Task: estimate the HSE06 result for AgSe (space group I4/m) (uniaxially strained by +2.4% along [001], zero transverse strain).
Answer: calculated energy gap 0.00 eV

Q: What does PBEsol give for NdScOS₂ (space group P4/nmm)?
A: The calculated energy gap is 0.00 eV.

Q: What does r²SCAN give for V₄MoGe₃ (space group I4/mcm)?
A: The calculated energy gap is 0.00 eV.

Task: estimate the HSE06 result for Zn2InSb2 (space group I4/mmm) (+2.4% biaxial strain in the (110) plane, other dimensions held).
Answer: calculated energy gap 0.00 eV

Q: What does PBEsol+DMFT give for RbRuO₂ (space group C2/c) (pressure: 1.5 GPa)?
A: The calculated energy gap is 0.00 eV.

Q: What does HSE06 give for Hf2Sn (space group I4/mmm) (+1.5% biaxial strain in the (001) plane)?
A: The calculated energy gap is 0.00 eV.

Task: estimate the HISS result for V₂CO (space group P6₃/mmc) ([0001]–[11̄00] shear strain: +3.6%).
Answer: calculated energy gap 0.00 eV

Q: What does PBEsol give for Ba₂FeMoO₆ (space group P4/mmm)?
A: The calculated energy gap is 0.00 eV.

Q: What does HSE06 give for Ba2IrS6 (space group Fm-3m)?
A: The calculated energy gap is 0.00 eV.

Q: What does HISS give for Hf2InTe4 (space group P2/m)?
A: The calculated energy gap is 0.00 eV.

Task: estimate the HISS result for W₃Co₂Al₃ (space group P6̄2m) ((112̄0) plane strained biaxially by +1.2%).
Answer: calculated energy gap 0.00 eV

Task: estimate the HSE06 result for Sc₂TaNbO₈ (space group Pnc2) (pressure: 12 GPa).
Answer: calculated energy gap 4.58 eV

Q: What does mBJ give for Ba₂LaRuO₆ (space group R3̄) (uniaxial [11̄00] strain of +1.6%) (remark: doubtful: the cells may differ in a second way, such as a distortion that only some of them made, so their differences needn't come from the stated change)?
A: The calculated energy gap is 1.60 eV.

Q: What does B1WC give for SrFeBi₂O₆ (space group R3) (uniaxial [0001] strain of +2%) (remark: doubtful: the step to a band edge, which was taken from another method's bands, may not hold here)?
A: The calculated energy gap is 0.54 eV.

Q: What does PBEsol give for SrY₂S₃ (space group P3̄m1) (ordering with P3m1 symmetry, 33% of pairs unlike)?
A: The calculated energy gap is 0.00 eV.

Task: estimate the HSE06 result for BaEuAg₂Cu₂Ge₄ (space group C222) (uniaxial [001] strain of +1%).
Answer: calculated energy gap 0.00 eV

Task: estimate the HSE06 result for Ta2Se3 (space group P21/m) (+1.5% biaxial strain in the (100) plane).
Answer: calculated energy gap 0.00 eV

Q: What does PBEsol give for VCo3 (space group Pm-3m) (+2% biaxial strain in the (111) plane)?
A: The calculated energy gap is 0.00 eV.

Task: estimate the PBEsol result for YScSe₂O₆F₂ (space group Pm) ((010) plane strained biaxially by +1.6%).
Answer: calculated energy gap 3.71 eV

Q: What does PBEsol give for KTlCl₄ (space group I4₁/a) ((100) plane strained biaxially by +1.5%)?
A: The calculated energy gap is 2.29 eV.

Task: estimate the vdW-DF3-opt1 result for NbMo₂Te₆ (space group P6̄m2).
Answer: calculated energy gap 0.00 eV

Q: What does r²SCAN give for MgCu₂O₃ (space group Pmmn) ([001]–[010] shear strain: +6.75%)?
A: The calculated energy gap is 0.00 eV.
Measurements on unstrained MgCu2O3 (Pmmn) find a band gap of 1.0 eV.

Task: estimate the HSE06 result for Cs3NaPd2H4 (space group Amm2).
Answer: calculated energy gap 0.95 eV

Q: What does HSE06 give for Ti6In2N (space group P-3m1) (at 4.5 GPa)?
A: The calculated energy gap is 0.00 eV.

Q: What does PBEsol give for Pb7S3SeTe3 (space group R3m) (-3% biaxial strain in the (10-10) plane)?
A: The calculated energy gap is 0.00 eV.

Q: What does HSE06+D3(BJ) give for SO₃ (space group P2₁/c) ((001) plane strained biaxially by +3%)?
A: The calculated energy gap is 7.38 eV.

Q: What does OFR2 give for Ga₆AlAsSb₆ (space group R3m) (pressure: 1 GPa)?
A: The calculated energy gap is 0.00 eV.

Q: What does rev-vdW-DF2 give for PdO₂F₅ (space group P1) (uniaxial [001] strain of -1.2%)?
A: The calculated energy gap is 0.00 eV.

Task: estimate the HSE06 result for Ga₂InPAs₂ (space group P3m1) ((0001) plane strained biaxially by +1.5%).
Answer: calculated energy gap 0.90 eV

Task: estimate the HSE12s result for TaNbSn4 (space group I422) (+1.5% biaxial strain in the (110) plane).
Answer: calculated energy gap 0.00 eV

Task: estimate the HSE06 result for ordered Ba₀.₈Ca₀.₂O (space group I4/m) (at the lattice parameters of Sr₄CaO₅).
Answer: calculated energy gap 3.30 eV

Q: What does LDA give for Au₂AgCu₂In (space group P3m1)?
A: The calculated energy gap is 0.00 eV.